compound & symmetry & system & theory & result & measured \\
\hline
aluminum antimonate (AlSbO$_{4}$) & I4$_{1}$md, No. 109 & - & a calculation of effective masses (r²SCAN on HSE06's structure, without spin-orbit coupling) & hole effective mass in the lightest direction 1.33 m0; highest hole effective mass in any crystal direction 1.92 m0; energy separation between the highest and second-highest valence bands at the VBM k-point 0.70 eV; closest approach in energy of the next band to the lowest conduction band in the vicinity of the CBM 2.38 eV; minimum splitting between the top two valence bands near the VBM 0.61 eV & - \\
LuAgPb & P6$_{3}$mc, No. 186 & - & PBEsol & ω$_{ln}$ 8.2 meV; product λ⟨ω²⟩ of EPC constant and mean square phonon frequency 13 meV² & - \\
Cs2AuScI6 & P4/mmm & - & r²SCAN+rVV10 & volume per atom 40.4 A^3/atom & - \\
LaPtSb & F$\bar{4}$3m, No. 216 & - & r2SCAN & ρ$_{calc}$ 9.47 g/cc; E$_{hull}$ (compound itself excluded from the hull) 43 meV/atom; E$_{coh}$ 5.35 eV per atom & - \\
WOSCl & C2 & - & r2SCAN & E$_{f}$ -1.43 eV per atom & - \\
Rb$_{2}$K$_{2}$CdP$_{2}$ & R$\bar{3}$m, No. 166 & - & HSE06 & calculated E$_{g}$ (direct) 1.60 eV & - \\
Ti$_{2}$VAu & P4$_{2}$/mmc, No. 131 & wavelength: 633, thickness: 10 & r2SCAN & minimum plasma energy over polarizations 2.44 eV; reflectance at 633 nm 69 %; Q$_{LSP}$ (−ε′/ε″) at 633 nm 0.46; lightness index L* 85; color coordinate a* 0.00; b* 7 & - \\
molybdenum trioxide (MoO$_{3}$) & P2$_{1}$, No. 4 & - & HSE06+D3 & E$_{f}$ -1.83 eV per atom & MoO3 (molybdite, Pnma): formation enthalpy = -745.2 kJ/mol (298 K) \\
NaNiH$_{3}$ & Pm$\bar{3}$m, No. 221 & - & r2SCAN & largest site-resolved magnetic moment 0.84 μ_B; μ$_{0M}$ 0.00 T; lowest energy among non-FM spin configurations, referenced to FM -53 meV per magnetic atom & - \\
bismuth telluroiodide (BiTeI) & P3m1, No. 156 & - & HSE06 with spin-orbit coupling & fraction of the CBM spin texture along a single axis (HSE06) 50 %; CB-edge spin splitting Δ$_{c}$ from HSE06 380 meV; HSE06 band-gap energy (SOC included) 0.24 eV; HSE06 share of the spin texture along one axis near the VBM 50 %; VB-edge spin splitting Δ$_{v}$ from HSE06 282 meV; Rashba parameter at the conduction band minimum (HSE06) 4.22 eV Å & band gap = 0.38 eV (trigonal layered ambient-pressure phase) \\
CaIn & Pm$\bar{3}$m, No. 221 & - & r2SCAN & width of the hyperbolic energy window 0.00 eV; color coordinate a* 10; b* 2; minimum plasma energy over polarizations 6.38 eV; solar absorptance of a flat surface 33 %; Q$_{LSP}$ (−ε′/ε″) at 633 nm 1.00 & - \\
Ba$_{2}$As & R$\bar{3}$m, No. 166 & - & LDA & ρ$_{calc}$ 4.03 g/cc; electronic DOS g(E$_{F}$) 0.74 per eV per atom & - \\
ScZnAl2 & P4/mmm & - & PBEsol & volume per atom 16.5 A^3/atom & - \\
thorium oxysulfide (ThOS) & P4/nmm, No. 129 & - & HSE06 & calculated E$_{g}$ (direct) 2.00 eV; ρ$_{calc}$ 8.80 g/cc; E$_{hull}$ (compound itself excluded from the hull) -99 meV/atom & optical gap = 2.22 eV (at an unstated temperature, by optical absorption, on a single crystal), density = 8.78 g/cm³ (tetragonal) \\
SrPd$_{2}$Ag$_{3}$ & P6/mmm, No. 191 & - & r2SCAN & E$_{f}$ -0.34 eV per atom & - \\
HfIrGe & Pnma, No. 62 & - & r2SCAN & ρ$_{calc}$ 14.94 g/cc; E$_{hull}$ (compound itself excluded from the hull) -79 meV/atom; E$_{coh}$ 6.68 eV per atom; electronic DOS g(E$_{F}$) 0.58 per eV per atom & - \\